Calculated properties

CdMnPuO6 [P-31c] by r²SCAN+U -> electrons per atom (filled shells, Pu 5f) 4.7, band centre from the valence band top (filled shells, Pu 5f) -2.05 eV, electrons per atom (filled shells, O 2p) 4.7, band centre from the valence band top (filled shells, O 2p) -2.97 eV
LiAgNpBr6 [P-31c] by r²SCAN+rVV10 -> effective density of valence states at 300 K 5.1e+20 per cm³, distance to the next valence band of its spin 0.00 eV, distance to the valence top of the other spin 0.11 eV
Y2SiTe [R3m] by r²SCAN+rVV10 -> nearest neighbours (Y–Si) 2.86 Å, nearest neighbours (Y–Te) 3.17 Å
Sr2Zn3SnGe4 [P-4m2] by r2SCAN -> reflectance (450 nm) 58 %, reflectance (550 nm) 56 %, reflectance (633 nm) 57 %, reflectance (650 nm) 57 %
CaMg3GeN4 [I41/a] by r2SCAN -> distance to the next valence band 0.00 eV
Ag4PdF7 [P1] by HSE06 -> calculated least direct gap 1.47 eV
BaMgSiO4 [P63] by r2SCAN -> r2SCAN gap without the coupling 4.85 eV
NaSO2 [P2/c] by r2SCAN -> volume 14.8 Å³ per atom [experiment: volume = 15.05 Å³/atom (diffraction)]
KTlBeF6 [P21/m] by r²SCAN with spin–orbit coupling -> valence spin splitting 0.00 meV, valence spin splitting coefficient α 0.00 eV Å, conduction spin splitting 0.00 meV, conduction spin splitting coefficient α 0.00 eV Å
BaIn2ZrCl8 [P2/m] by r²SCAN+rVV10 -> volume 31.0 Å³ per atom
LiBiCu2O4 [P4/nmm] by r2SCAN -> volume 12.5 Å³ per atom
Tl2SnCl4F2 [C2/m] by r²SCAN+rVV10 -> mean electron mass 0.83 electron masses